With r2SCAN, we obtain for Y7V8O24 (P1) a density of 5.37 g/cm³ and an energy above competing phases of 18 meV/atom.
Calculations on TaB (Cmcm) with r2SCAN yield a volume of 11.2 Å³/atom. Experimentally, it has a volume of 11.21 Å³/atom (diffraction).
Calculations on a neutral Se vacancy in spinel Lu2CdSe4 with r²SCAN+rVV10 yield a change of the net moment by a vacancy of 0.00 μB.
Calculations on Sr2Ga(PO4)(OH)4 (I-4) with r2SCAN yield a density of 3.74 g/cm³ and a cohesive energy of 4.83 eV/atom.
With r2SCAN, we obtain for the (001) face of Mg3Rh2Pd2Bi (P4/nmm) (remark: on (001), S nearest to Bi, H to Rh) a barrier to splitting gaseous H2S in r2SCAN of 0.72 eV, a barrier to splitting adsorbed H2S in r2SCAN of 0.86 eV and a transition-state energy for splitting H2S in r2SCAN of 0.72 eV.
With the study of doping limits (r²SCAN+rVV10, against HSE06's band edges), we obtain for BaAl2Te4 (P4/nbm) a p-type doping limit above the valence-band top of 0.11 eV, a n-type doping limit below the conduction-band bottom of -0.13 eV and a higher doping limit of 0.11 eV.
Calculations on Sc3ZnN (Pm-3m) with r2SCAN yield a density of 4.21 g/cm³, an energy above competing phases of 11 meV/atom, a cohesive energy of 4.77 eV/atom and a states at Fermi level of 0.23 per eV per atom.
With r2SCAN, we obtain for the (211) surface of TaIr8 (I4/mmm) a work function of 4.91 eV.